First-principles data

When Ga2CaAs2O7 [#155] is calculated with r2SCAN, the optical permittivity ε_opt is 3.18, the ionic dielectric constant is 6.31, the refractive index is 1.78, the refractive index anisotropy (Δn) is 0.115, the reflectance R (hν < Eg) is 0.079 and the αel is 18.3 Å³ per formula unit.
When CuYCaSeS2 [#63] is calculated with HSE06, the optical permittivity ε_opt is 5.88, the refractive index is 2.43, the refractive index anisotropy (Δn) is 0.150, the reflectance R (hν < Eg) is 0.173 and the αel is 19.5 Å³ per formula unit.
We ran r2SCAN on KLiBeF4 (potassium lithium beryllium fluoride) [#173] and found that its optical permittivity ε_opt is 1.79, its ionic dielectric constant is 3.08, its refractive index is 1.34, its refractive index anisotropy (Δn) is 0.004, its reflectance R (hν < Eg) is 0.021 and its αel is 4.68 Å³ per formula unit.
When ZnCu2CaBa2O6 [#123] is calculated with HSE06, the optical permittivity ε_opt is 4.21, the refractive index is 2.05, the refractive index anisotropy (Δn) is 0.138, the reflectance R (hν < Eg) is 0.119 and the αel is 22.9 Å³ per formula unit.
We ran HSE06 on ZrCuSiAs-type MnLaAsO and found that its optical permittivity ε_opt is 7.80, its refractive index is 2.79, its refractive index anisotropy (Δn) is 0.374, its reflectance R (hν < Eg) is 0.223 and its αel is 12.7 Å³ per formula unit. In experiments on it, the electronic permittivity is 8 (tetragonal, ceramic, 294 K, spectroscopic ellipsometry).
We ran r²SCAN+U and HSE06 on TiVO4 (titanium vanadium oxide) [#31] and found that its optical permittivity ε_opt is 5.39, its ionic dielectric constant is 20.6, its refractive index is 2.32, its refractive index anisotropy (Δn) is 0.143, its reflectance R (hν < Eg) is 0.158 and its αel is 9.61 Å³ per formula unit.
We ran HSE06 on Ba2CrO5 (barium chromium oxide) [#12] and found that its optical permittivity ε_opt is 3.41, its refractive index is 1.85, its refractive index anisotropy (Δn) is 0.052, its reflectance R (hν < Eg) is 0.088 and its αel is 15.4 Å³ per formula unit.
When MgGa2O4 (magnesium gallium oxide) [#160] is calculated with r2SCAN, the optical permittivity ε_opt is 3.56, the ionic dielectric constant is 6.48, the refractive index is 1.89, the refractive index anisotropy (Δn) is 0.036, the reflectance R (hν < Eg) is 0.094 and the αel is 7.87 Å³ per formula unit. In the lab, MgGa2O4 (spinel, Fd-3m) shows a refractive index of 2 (single crystal, at 300 nm, ellipsometry).
We ran HSE06 on SiSe [#74] and found that its optical permittivity ε_opt is 6.10, its refractive index is 2.47, its refractive index anisotropy (Δn) is 0.532, its reflectance R (hν < Eg) is 0.179 and its αel is 7.90 Å³ per formula unit.
We ran r2SCAN on Ca3SiO5 [#186] and found that its optical permittivity ε_opt is 3.01, its ionic dielectric constant is 6.98, its refractive index is 1.73, its refractive index anisotropy (Δn) is 0.003, its reflectance R (hν < Eg) is 0.072 and its αel is 11.7 Å³ per formula unit. As measured, Ca3SiO5 (alite) has a refractive index of 1.718 (at 589 nm). As measured, Ca3SiO5 (hatrurite, R3m) has a size of the birefringence of 0.006 (at 589 nm, approximate value, natural mineral).
We ran r2SCAN on CaAu2S2 [I41/amd] and found that its optical permittivity ε_opt is 7.07, its ionic dielectric constant is 9.38, its refractive index is 2.66, its refractive index anisotropy (Δn) is 0.044, its reflectance R (hν < Eg) is 0.206 and its αel is 17.8 Å³ per formula unit.
When CuNbF6 (copper niobium fluoride) [#148] is calculated with r2SCAN, the optical permittivity ε_opt is 6.19, the ionic dielectric constant is 4.69, the refractive index is 2.49, the refractive index anisotropy (Δn) is 0.178, the reflectance R (hν < Eg) is 0.182 and the αel is 16.6 Å³ per formula unit.
We ran HSE06 on SrMnTi(PO4)3 [Cc] and found that its optical permittivity ε_opt is 3.20, its refractive index is 1.79, its refractive index anisotropy (Δn) is 0.055, its reflectance R (hν < Eg) is 0.080 and its αel is 23.7 Å³ per formula unit.
When langasite-type Zn3La3Ge2SbO14 is calculated with HSE06, the optical permittivity ε_opt is 3.52, the refractive index is 1.88, the refractive index anisotropy (Δn) is 0.014, the reflectance R (hν < Eg) is 0.093 and the αel is 34.3 Å³ per formula unit.
We ran r2SCAN on Ag2ZnF4 (silver zinc fluoride) [#55] and found that its optical permittivity ε_opt is 3.22, its ionic dielectric constant is 6.58, its refractive index is 1.79, its refractive index anisotropy (Δn) is 0.017, its reflectance R (hν < Eg) is 0.081 and its αel is 9.33 Å³ per formula unit.
When C6H14AgClN2O4 [#11] is calculated with HSE06, the optical permittivity ε_opt is 2.57, the refractive index is 1.60, the refractive index anisotropy (Δn) is 0.027, the reflectance R (hν < Eg) is 0.054 and the αel is 19.7 Å³ per formula unit.
When FeMgP2O7 [#2] is calculated with r²SCAN+U and HSE06, the optical permittivity ε_opt is 2.78, the ionic dielectric constant is 4.31, the refractive index is 1.67, the refractive index anisotropy (Δn) is 0.033, the reflectance R (hν < Eg) is 0.062 and the αel is 10.8 Å³ per formula unit.
When SrFeTi(PO4)3 [R3c] is calculated with r²SCAN+U and HSE06 (remark: has imaginary modes), the optical permittivity ε_opt is 3.16, the ionic dielectric constant is 9.71, the refractive index is 1.78, the refractive index anisotropy (Δn) is 0.030, the reflectance R (hν < Eg) is 0.078 and the αel is 23.6 Å³ per formula unit.
When YPSe4 [#2] is calculated with HSE06, the optical permittivity ε_opt is 5.78, the refractive index is 2.40, the refractive index anisotropy (Δn) is 0.334, the reflectance R (hν < Eg) is 0.170 and the αel is 23.7 Å³ per formula unit.
When NaAg3O2 (sodium silver oxide) [#72] is calculated with r2SCAN, the optical permittivity ε_opt is 6.05, the ionic dielectric constant is 1.93, the refractive index is 2.46, the refractive index anisotropy (Δn) is 0.179, the reflectance R (hν < Eg) is 0.178 and the αel is 14.2 Å³ per formula unit.
When CaV3O7 [Pnma] is calculated with HSE06, the optical permittivity ε_opt is 3.52, the refractive index is 1.88, the refractive index anisotropy (Δn) is 0.048, the reflectance R (hν < Eg) is 0.093 and the αel is 15.6 Å³ per formula unit.
When Sr2MgPtO6 (strontium magnesium platinum oxide) [#148] is calculated with HSE06, the optical permittivity ε_opt is 11.0, the refractive index is 3.32, the refractive index anisotropy (Δn) is 0.290, the reflectance R (hν < Eg) is 0.289 and the αel is 22.6 Å³ per formula unit.
When AgPdF6 (silver palladium fluoride) [#9] is calculated with r²SCAN and HSE06, the optical permittivity ε_opt is 3.66, the ionic dielectric constant is 6.03, the refractive index is 1.91, the refractive index anisotropy (Δn) is 0.116, the reflectance R (hν < Eg) is 0.098 and the αel is 11.8 Å³ per formula unit.
When AsPS3 [#46] is calculated with r²SCAN and r²SCAN+rVV10, the optical permittivity ε_opt is 4.92, the ionic dielectric constant is 1.88, the refractive index is 2.22, the refractive index anisotropy (Δn) is 0.538, the reflectance R (hν < Eg) is 0.143 and the αel is 18.4 Å³ per formula unit.
We ran HSE06 on CdCu2SiTeS3 [#8] and found that its optical permittivity ε_opt is 6.84, its refractive index is 2.62, its refractive index anisotropy (Δn) is 0.088, its reflectance R (hν < Eg) is 0.200 and its αel is 26.6 Å³ per formula unit.
When Sr2Ta2O7 [Cmcm] is calculated with HSE06, the optical permittivity ε_opt is 3.90, the refractive index is 1.97, the refractive index anisotropy (Δn) is 0.071, the reflectance R (hν < Eg) is 0.107 and the αel is 18.1 Å³ per formula unit.
We ran HSE06 on beta-K2Te2 [P63/mmc] and found that its optical permittivity ε_opt is 4.27, its refractive index is 2.07, its refractive index anisotropy (Δn) is 0.451, its reflectance R (hν < Eg) is 0.121 and its αel is 20.2 Å³ per formula unit.
When Zn2SiO5 [#44] is calculated with r2SCAN, the optical permittivity ε_opt is 2.75, the ionic dielectric constant is 2.83, the refractive index is 1.66, the refractive index anisotropy (Δn) is 0.077, the reflectance R (hν < Eg) is 0.061 and the αel is 9.55 Å³ per formula unit.
When Bi2PrO4Cl [#123] is calculated with r2SCAN, the optical permittivity ε_opt is 5.19, the ionic dielectric constant is 27.2, the refractive index is 2.28, the refractive index anisotropy (Δn) is 0.172, the reflectance R (hν < Eg) is 0.152 and the αel is 19.7 Å³ per formula unit.
We ran r2SCAN on Al2SrSb2O7 [#155] and found that its optical permittivity ε_opt is 3.30, its ionic dielectric constant is 4.55, its refractive index is 1.82, its refractive index anisotropy (Δn) is 0.134, its reflectance R (hν < Eg) is 0.084 and its αel is 20.1 Å³ per formula unit.
When BaGeTeO6 [P-6c2] is calculated with HSE06, the optical permittivity ε_opt is 3.15, the refractive index is 1.77, the refractive index anisotropy (Δn) is 0.107, the reflectance R (hν < Eg) is 0.078 and the αel is 13.1 Å³ per formula unit.
We ran HSE06 on YbBaSi4N7 [#186] and found that its optical permittivity ε_opt is 4.73, its refractive index is 2.18, its refractive index anisotropy (Δn) is 0.001, its reflectance R (hν < Eg) is 0.137 and its αel is 20.4 Å³ per formula unit.